Calculated properties

crystal, symmetry, system, theory, remark, result, experiment
monoclinic Zr₂TiGeO₈, No. 8, -2.4% biaxial strain parallel to (010), rigid-ion Morse (force field), doubtful: it relaxed to a cell whose proportions differ from the given one's by over 8%, energy difference ΔE with respect to the unstrained lattice 22.57 meV/atom; ⟨σ∥⟩ (tension positive) -12.44 GPa, -
Ru5Pt, Pmmn, +0.75% biaxial strain in the (001) plane, DFT-PBEsol, -, N(E) within ~0.4 eV of EF 0.944 states/eV per atom; energy difference ΔE with respect to the unstrained lattice 3.056 meV/atom; ⟨σ∥⟩ (tension positive) 4.954 GPa, -
tetragonal ordered Sn₀.₅Ge₀.₅O, No. 129, +1.5% biaxial strain parallel to (001), rVV10, -, energy difference ΔE with respect to the unstrained lattice 3.911 meV/atom; ⟨σ∥⟩ (tension positive) 2.447 GPa, -
Sn2GeTe3, P-3m1, +1% uniaxial strain along [0001], DFT-PBEsol, -, "σ (uniaxial, tension positive) 0.489 GPa", -
monoclinic Cs₆Cr₂O₅ (cesium chromium oxide), No. 8, "under uniaxial strain of +1% in the [100] direction, other dimensions fixed", DFT-PBE, -, magnetization M 0.31 μ_B/atom, -
Ge2Si, I4/mmm, -, PET-OMAD-S (machine-learned potential), -, energy difference ΔE with respect to the Imm2 phase 327.2 meV/atom, -
tetragonal VO₂ (vanadium oxide), No. 139, magnetic ordering: ferromagnetic, DFT-HSE06, -, largest atomic spin magnetic moment 1.089 μB, -
rock-salt HfC, No. 225, -, revPBE, -, theoretical band-gap energy 0.00 eV, -
Sb₂STe₂, -, 2D sheet, DFT-PBEsol, doubtful, ionization potential 4.88 eV, -
orthorhombic RbPbI₃ (rubidium lead iodide), No. 63, -, PET-MAD-S 1.6 (machine-learned potential), -, "Voigt–Reuss–Hill shear modulus 7.12 GPa; Young's modulus (Voigt–Reuss–Hill average) 18.60 GPa; isotropic Poisson ratio (VRH) 0.306; speed of sound (longitudinal, polycrystalline) 2.250 km/s; vt (polycrystal) 1.189 km/s; θD from the mean sound velocity 111.7 K", -
CuAlI3Br, Cm, at 1 GPa, DFT (LDA), -, average electron effective mass 0.53 m_e, -
tetragonal BaSrTi₂O₆ (barium strontium titanium oxide), No. 123, -0.5% strain applied along the [001] axis, DFT-PBE, -, atomic volume 12.6 A^3/atom, -
zinc-blende SiGe, F-43m, -2.25% biaxial strain in the (001) plane, PET-OMAD-S (machine-learned potential), without LO-TO splitting, ω_max(Γ) 419 cm-1, "Si0.5Ge0.5 (diamond-type random alloy, Fd-3m): highest zone-centre phonon 490 cm⁻¹ (film, 300 K, Raman scattering)"
orthorhombic Y₂GaIn₂As (yttrium gallium indium arsenide), No. 38, -, DFT-PBE, -, first-shell As bond distance (max.) 3.281 Å, -
NiCoB2, Pmn21, -, DFT-PBE, -, N(E) within ~0.2 eV of EF 0.458 states/eV per atom, -
monoclinic Ge₄SSe₂Te, No. 6, +1% biaxial strain parallel to (001), PBE0@PBE, -, theoretical min. direct gap 1.824 eV, -
AuNiSn2, P-3m1, -, revTPSS, doubtful: it includes the strain energy of another functional's geometry, ΔHf -0.27 eV per atom, -
hexagonal GaAlB₂N₄, No. 187, -, MACE-MPA-0+D3(BJ) (machine-learned potential), -, ΔHf -0.21 eV per atom, -
simple cubic Bi, No. 221, -, AM05, -, atomic volume 33.6 A^3/atom, Bi (R-3m): volume 35.38 Å³/atom (diffraction)
cubic BaSrZr₂O₆ (barium strontium zirconium oxide), No. 225, pressure: 16 GPa, DFT-PBE, -, atomic volume 13.6 A^3/atom, -
GeSi5N8, I-4, -0.75% uniaxial strain along [110], DFT (LDA), doubtful, directionally averaged hole effective mass (harmonic mean) 1.259 m_e, -
Y5Pt2Bi, I4/mcm, -, DFT-PBEsol, "doubtful: the average over energy may be far from the value at the Fermi level itself, and can even change the other way", N(E) within ~0.4 eV of EF 0.960 states/eV per atom, -
Mn2TeO6, P42/mnm, -1% uniaxial strain along [110], DFT-PBEsol, doubtful, N(E) within ~0.4 eV of EF 0.240 states/eV per atom; spin polarisation in the vicinity of the Fermi level -1.95 %, -
Si7C4Ge3, R3m, -, rev-vdW-DF2, -, N(E) within ~0.4 eV of EF 0.254 states/eV per atom, -
trigonal Hf₂SnO₆ (hafnium tin oxide), No. 164, -, DFT-PBEsol, -, lattice constant a 3.541 Å; c 8.945 Å; mass density 9.773 g/cc; mean NN distance 2.179 Å, -
tetragonal TiCu intermetallic, No. 129, -4.5% biaxial (001) strain at constant perpendicular cell length, PET-MAD-S 1.6 (machine-learned potential), without LO-TO splitting, ω_max(Γ) 342 cm-1, -
calcite-type InBO₃, -, -, DFT-PBEsol, -, atomic volume 10.5 A^3/atom, "volume 10.36 Å³/atom (296 K, diffraction)"
cubic Ba₂ZrTiO₆ (barium zirconium titanium oxide), No. 225, -1% strain applied along the [111] axis, DFT-PBE, doubtful, directionally averaged hole effective mass (harmonic mean) 1.254 m_e, -
orthorhombic MgAgCu intermetallic, No. 74, "under uniaxial strain of +2% in the [010] direction, other dimensions fixed", PW91, -, N(E) within ~0.2 eV of EF 0.378 states/eV per atom, -
monoclinic Zn₂SO₄, No. 13, +1.5% biaxial strain parallel to (001), DFT (LDA), -, directionally averaged hole effective mass (harmonic mean) 0.630 m_e; energy difference ΔE with respect to the unstrained lattice 1.609 meV/atom; ⟨σ∥⟩ (tension positive) 1.288 GPa, -
orthorhombic Mo₃ReS₈ (molybdenum rhenium sulfide), No. 25, +0.8% biaxial strain parallel to (010), DFT (LDA), -, N(E) within ~0.4 eV of EF 0.306 states/eV per atom, -
zinc-blende ZnS, F-43m, "+2.4% biaxial strain in the (001) plane, other dimensions held", PET-OMAD-S (machine-learned potential), -, energy difference ΔE with respect to the unstrained lattice 10.85 meV/atom; ⟨σ∥⟩ (tension positive) 3.581 GPa, -